Simulation summary

[DFT (LDA)] PdAg2, film with its surfaces parallel to the (001) planes, parent-cubic {110} orientation, thickness of about 9 Å, with replacement of the outermost silver by copper: DOS(E_F) = 0.324 states/eV per atom
[HSE06@PBE] trigonal elemental selenium in No. 154: calculated widest DOS gap near the Fermi level E_F = 0.764 eV, calculated E_gap (HOMO-LUMO) = 0.764 eV; vs lab value: band gap 1.74 eV (hexagonal, 300 K, direct)
[DFT-PBEsol] CdAl2SnSb4 in No. 8, (010)-oriented surface, 11.2 Å thick: IP = 4.73 eV
[DFT-PBE] Cd2HgS2Te in No. 156, (11-20)-oriented surface, 6.4 Å thick: IP = 5.40 eV
[PET-OMat-S (machine-learned potential)] MgPt2Al in P21: atomic volume = 15.5 Å^3/atom
[HSE06@PBE] antifluorite Na2Se in Fm-3m, (110) surface, 9.7 Å film: calculated energy band gap = 2.85 eV
[DFT-PBEsol] FeSb (iron monoantimonide) in No. 194, (11-20)-oriented surface, 6.0 Å thick: average DOS within approximately ±0.2 eV of the Fermi level = 1.628 states/eV per atom, near-E_F spin polarization = -62.47 %, highest spin moment of any atom = 2.535 μ_B
[PBE+D3(BJ)] FeNbSe4 in No. 8: cell length a = 12.65 Å, lattice constant b = 3.376 Å, c-axis length = 5.571 Å, crystal density = 6.555 g/cm3, mean NN distance = 2.439 Å, conventional unit cell angle β = 98.44 degrees
[DFT-PBE] Sr2HfTiO6 in No. 87 (remark: doubtful): harmonic mean of the directional hole effective masses = 1.822 m_e
[DFT (LDA)] Ti2AgIn in No. 99, (110)-oriented surface, 4.6 Å thick: mean NN distance = 2.602 Å, slab thickness d between the centres of the outermost atoms = 3.307 Å, separation of the closest pair of atoms = 2.472 Å
[DFT-HSE06] Bi3SbTe6 in No. 6, two-dimensional structure, 2L: E_vac − E_CBM = 4.31 eV
[DFT-PBEsol] Mg2Zn3Cd3O8 in No. 6: harmonic mean of the directional hole effective masses = 0.384 m_e, mixing energy relative to MgZn3O4 and MgCd3O4 in the Pm structure = 15.99 meV per atom
[DFT-PBE] HfTiC2 in No. 166, (11-20)-oriented surface, 6.4 Å thick: E_vac − E_F = 3.40 eV
[rev-vdW-DF2] CoCl2 (cobaltous chloride) in No. 164, two-dimensional structure, 2L: magnetic moment per atom = 1.00 μ_B/atom
[DFT-PBEsol] B1 lead monosulfide: cell length a = 5.903 Å, crystal density = 7.728 g/cm3, mean NN distance = 2.951 Å, avg. distance from Pb to its 6 NNs = 2.951 Å; vs lab value: a = 5.946 Å (synchrotron X-ray powder diffraction), density 7500 kg/m³ (cubic, 299 K)
[PBE+D3(BJ)] α-divanadium pentoxide in No. 59, two-dimensional structure, 1-layer-thick film: E_vac − E_CBM = 6.66 eV; vs lab value: V2O5 (Pmmn): electron affinity 6.46 eV
[DFT (LDA)] ZnIn2S4 (zinc thioindate) in No. 227, neutral missing indium atom, 28-atom simulation cell (remark: doubtful): net spin magnetisation per cell = 0.993 μ_B
[DFT-PBEsol] Si6GeC5 in No. 157, neutral hydrogen in an interstitial position, vs. pure elements, 36 atoms/cell (remark: doubtful: it includes the strain energy of another functional's geometry): formation energy = 1.88 eV
[DFT-PBEsol] CaCl2 in Fm-3m, (111) surface, 11.5 Å film: IP = 7.30 eV
[DFT-PBEsol] PdPt3Si4 in No. 38, cobalt on the platinum site (site 2 of 2), 8.33% Co-doped: average DOS within approximately ±0.4 eV of the Fermi level = 0.144 states/eV per atom
[DFT-PBE] HfTiSi4 in Amm2, (010) surface, 7.2 Å film: average DOS within approximately ±0.2 eV of the Fermi level = 0.717 states/eV per atom
[PBE+D3(BJ)] 2H-vanadium(IV) sulfide, two-dimensional structure, 1-layer-thick film: E_vac − E_CBM = 5.90 eV
[DFT-PBE] HfPtSi2 in No. 26, (010)-oriented surface, 20.4 Å thick: average DOS within approximately ±0.2 eV of the Fermi level = 0.547 states/eV per atom
[vdW-DF] SnSi3CGe3 in No. 8, (010)-oriented surface, 11.4 Å thick (remark: doubtful: it includes the strain energy of another functional's geometry): surface energy = 1.04 J/m²